Computed values

- Li2FePd3 in #123: r2SCAN enthalpy of formation -0.31 eV per atom
- Ni2Mn3O8 in #12: HSE06 enthalpy of formation -1.61 eV per atom
- Ag2ZnF4 in #55: r2SCAN+rVV10 enthalpy of formation -1.80 eV per atom
- Ca2LaAgF8 in #139: HSE06 enthalpy of formation -3.65 eV per atom
- Ba9Sc2Si6O24 in R-3: r2SCAN enthalpy of formation -3.33 eV per atom
- SnNb(PO4)3 in #146, spin-unpolarized: r2SCANh enthalpy of formation -2.46 eV per atom
- Y2Te5O13 in #2: HSE06 enthalpy of formation -1.73 eV per atom
- Sc16MnAl47 in #139: r2SCAN enthalpy of formation -0.48 eV per atom
- La4InTe3 in #139: r2SCAN+rVV10 enthalpy of formation -1.56 eV per atom
- TaNb2O7F in #65: HSE06 enthalpy of formation -2.87 eV per atom
- MnCd12As23 in P1: r2SCAN+rVV10 enthalpy of formation -0.08 eV per atom
- Pr2Ir3Al in #166: r2SCAN enthalpy of formation -0.82 eV per atom
- Y3AlO in #221: r2SCAN+rVV10 enthalpy of formation -1.51 eV per atom
- Mn12Ge5 in I4/m: r2SCAN enthalpy of formation -0.13 eV per atom
- PbCu16B15Se32 in #82: r2SCAN enthalpy of formation -0.16 eV per atom
- Mg4TeSe2S in Pmn21: r2SCAN enthalpy of formation -1.40 eV per atom
- HoTaN2 in #62: r2SCAN enthalpy of formation -1.68 eV per atom
- BaSr(O2)2 in C2/m: r2SCAN enthalpy of formation -2.06 eV per atom
- defect chalcopyrite CdGa2Se4: r2SCAN+rVV10 enthalpy of formation -0.73 eV per atom
- BiSbTe in #156: r2SCAN+rVV10 enthalpy of formation -0.14 eV per atom
- Sc4NiAg3 in #123: r2SCAN enthalpy of formation -0.30 eV per atom
- BaPt2SnBi in #11: r2SCAN+rVV10 enthalpy of formation -0.80 eV per atom
- Mg3In2Se6 in #146: r2SCANh enthalpy of formation -1.14 eV per atom
- Ta2Te in #11: r2SCAN enthalpy of formation 0.00 eV per atom
- ScHf5 in #189: BEEF-vdW enthalpy of formation -0.01 eV per atom
- Fe9Ti7O24 in #1: r2SCAN+U enthalpy of formation -2.47 eV per atom
- orthorhombic BaSi2O5: r2SCAN+rVV10 enthalpy of formation -3.21 eV per atom; vs observed: formation enthalpy -2553 kJ/mol (298 K, calorimetry)
- PrNiBi2 in #129: r2SCAN enthalpy of formation -0.57 eV per atom
- Ta2Nb5W5 in C2/m: r2SCAN enthalpy of formation -0.05 eV per atom
- Sr2Ca2N3 in #12: r2SCAN enthalpy of formation -0.68 eV per atom
- Sr24Hf3TcO32 in #221: r2SCAN enthalpy of formation -3.07 eV per atom
- Mg3CdSe4 in #221: r2SCAN+rVV10 enthalpy of formation -1.25 eV per atom